DFT results

Calculations on the zinc nickel zirconium oxide ZnNiZrO4 in P4122 with r2SCAN+U yield a net magnetization of 0.00 μB/atom. Calculations on Sc2Fe2Ba3GePO5 in I4mm with DFT (r2SCAN) yield a formation energy per atom of -2.41 eV per atom. With DFT (r2SCAN), we obtain for AgBa2SbO5 in Cmcm a density of 6.78 g/cm^3 and a cohesive energy of 4.71 eV per atom. With DFT (r2SCAN), we obtain for the molybdenum boride Mo7B2 in C2/m an atomic volume of 13.5 A^3/atom. With DFT (r2SCAN), we obtain for NbSiO4 in P1 a density of 3.77 g/cm^3, a decomposition energy (negative if stable) of 40 meV/atom, a cohesive energy of 6.61 eV per atom and a Fermi-level density of states of 0.08 per eV per atom. Calculations on the indium vanadium telluride InVTe3 in R-3m with r2SCAN+rVV10 yield a formation energy per atom of -0.46 eV per atom. With DFT (r2SCAN), we obtain for K2Pt3TiCl12 in P-1 a net magnetization of 0.00 μB/atom. Calculations on LaScC2 in P42/mmc with r2SCAN+rVV10 yield a net magnetization of 0.00 μB/atom. With r2SCAN+U, we obtain for the calcium nickel oxide CaNi4O6 in Cmcm a formation energy per atom of -1.47 eV per atom. With DFT (r2SCAN), we obtain for the chromium iridium silicide CrIrSi2 in P21/c an atomic volume of 13.5 A^3/atom. With DFT (r2SCAN), we obtain for Zr6AlGe in P21/m a net magnetization of 0.00 μB/atom. With r2SCAN+U, we obtain for the iron oxide Fe4O5 in C2 an atomic volume of 11.6 A^3/atom. As measured, Fe4O5 (Cmcm) has a volume of 9.94 Å³/atom (diffraction). With DFT (r2SCAN), we obtain for the Ti-Mn-Ir compound Ti2MnIr in Pm an atomic volume of 15.2 A^3/atom. Calculations on the cesium strontium cadmium iodide Cs2SrCdI6 in I4/m with r2SCAN+rVV10 yield a net magnetization of 0.00 μB/atom. Calculations on Li2CuVO4 in Imma with r2SCAN+U yield a compression modulus of 114 GPa. Calculations on the lutetium titanium oxide Lu2TiO5 in Pnma with r2SCAN+U yield an atomic volume of 12.8 A^3/atom. With DFT (r2SCAN), we obtain for the barium copper telluride Ba2CuTe3 in Cmcm (no spin) a formation energy per atom of -1.40 eV per atom. With r2SCAN+rVV10, we obtain for the manganese indium gallium arsenide Mn3InGaAs4 in P3m1 a decomposition energy (negative if stable) of 48 meV/atom. With DFT (r2SCAN), we obtain for Cu2TiO5 in P-1 a net magnetization of 0.00 μB/atom. Calculations on CON2S2 in C2/c with hybrid DFT (HSE06) yield a calculated lowest direct bandgap of 1.57 eV. With DFT (r2SCAN), we obtain for the (112) face of manganese titanium silicide Mn2TiSi in P4/mmm a work function φ of 3.97 eV. With DFT (r2SCAN), we obtain for the magnesium copper arsenide MgCuAs in P4/nmm a calculated lowest direct bandgap of 0.12 eV. With DFT (r2SCAN), we obtain for BaZnTi2N4 in P213 an atomic volume of 14.7 A^3/atom. Calculations on the vanadium manganese carbide V3Mn2C4 in P-3m1 with DFT (r2SCAN) yield a largest local moment of 2.18 μ_B, a μ_0M_s of 0.60 T, a magnitude of the spin polarisation P at the Fermi energy of 25 % and a lowest energy among non-FM spin configurations, referenced to FM of 40 meV per magnetic atom.